YLaBr₃Cl₃ (P-6, No. 174), +2.25% isotropic strain within the (0001) plane; PBE; calculated electronic band gap 3.32 eV
MnNb (R-3m, No. 166); LDA; atomic volume 14.0 Å³ per atom
Nb₂FeNaO₆ (P4/mmm, No. 123), pressurized to 5 GPa; PBE; average DOS within approximately ±0.2 eV of the Fermi level 0.580 states/eV per atom; spin polarization near E_F -73.73 %; maximum local spin moment 3.244 μB
Al₂YN₃ (P3m1, No. 156); LAK; calculated E_g (direct) 3.180 eV
anti-Ruddlesden–Popper Ca4As2O (I4/mmm); PBEsol (remark: without LO-TO splitting); highest-frequency Γ mode without LO–TO splitting 430 cm-1
Cd₂BaPAs (P4mm, No. 99); PBEsol; formation energy per atom -0.49 eV per atom
Nb₂PbBaO₆ (P4/mmm, No. 123); PBEsol; atomic volume 13.3 Å³ per atom
Hf₂SrBaO₆ (Fm-3m, No. 225), +0.5% isotropic strain within the (111) plane; PBE; unit-cell edge length a 8.389 Å; volumetric mass density 7.627 g cm⁻³; mean nearest-neighbor separation 2.269 Å; minimum first-shell coordination distance d_min of Hf 2.097 Å; first-shell Hf bond distance (max.) 2.097 Å; perpendicular strain ε_⊥ along the (111) normal -0.372 %
CuAu-type In₀.₅Ga₀.₅As; PBE (remark: without LO-TO splitting); highest-frequency Γ mode without LO–TO splitting 224 cm-1
β-InSe, pressurized to 2 GPa; LDA (remark: without LO-TO splitting); highest-frequency Γ mode without LO–TO splitting 239 cm-1; vs lab value: InSe (P63/mmc) at ambient pressure: highest zone-centre phonon 227 cm⁻¹ (micro-Raman at room temperature)
Ta₂LiKO₆ (R3, No. 146), pressurized to 6 GPa; PBE (remark: doubtful); first-shell O bond distance (max.) 2.174 Å
willemite-II Si₃N₄ (I-43d, No. 220), +2.4% isotropic strain within the (111) plane; PBEsol; strain-induced change in total energy 19.99 meV/atom; mean in-plane stress (negative in compression) 13.63 GPa
ordered InCl₀.₅I₀.₅ (Amm2, No. 38), under uniaxial strain of +1.5% in the [010] direction; r2SCAN+rVV10; directional harmonic mean hole mass ⟨1/m_h*⟩⁻¹ 0.306 m_0
SrCaTi2O6 (P4mm); PW91; calculated E_g (direct) 2.481 eV
PtSnS₄ (P2/m, No. 10), -2.25% isotropic strain within the (001) plane; LDA; strain-induced change in total energy 7.674 meV/atom; mean in-plane stress (negative in compression) -2.939 GPa
CdPbTe₂ (R3m, No. 160); revPBE; calculated E_g (direct) 1.292 eV
TaTiSi₂ (P-6m2, No. 187), under uniaxial strain of -1.2% in the [001] direction; LDA (VWN); average DOS within approximately ±0.2 eV of the Fermi level 0.443 states/eV per atom; ⟨v_F⟩ 6.179 10⁵ m/s
Fe₃Mn (P4/mmm, No. 123); LAK; average DOS within approximately ±0.2 eV of the Fermi level 0.659 states/eV per atom; ⟨v_F⟩ 4.002 10⁵ m/s; spin polarization near E_F -64.06 %; maximum local spin moment 3.236 μB
CdCl2-type NiCl₂; LDA (remark: without LO-TO splitting); highest-frequency Γ mode without LO–TO splitting 283 cm-1
HgZn3S4 (Cm); PBEsol; unit-cell edge length a 14.39 Å; unit-cell parameter b 3.857 Å; lattice parameter c 6.718 Å; volumetric mass density 5.274 g cm⁻³; mean nearest-neighbor separation 2.346 Å; conventional-cell β 117.5 deg
ordered Hf₀.₅Zr₀.₅O₂ (Pc, No. 7), +0.8% isotropic strain within the (001) plane; PBEsol; electron effective mass 2.10 m_0
ZrHfGe₂O₈ (I-4, No. 82), +1.6% isotropic strain within the (001) plane; revTPSS (remark: doubtful); directional harmonic mean hole mass ⟨1/m_h*⟩⁻¹ 1.173 m_0
ordered W₀.₅Mo₀.₅S₂, 2D sheet, uniaxially strained in-plane by +2%, normal to a shortest lattice vector; r2SCAN; resulting in-plane strain in the transverse direction -0.463 %
ordered Ta₀.₄Nb₀.₆N (P-6m2, No. 187), -1.5% isotropic strain within the (0001) plane; PBE (remark: doubtful); average DOS within approximately ±0.2 eV of the Fermi level 0.061 states/eV per atom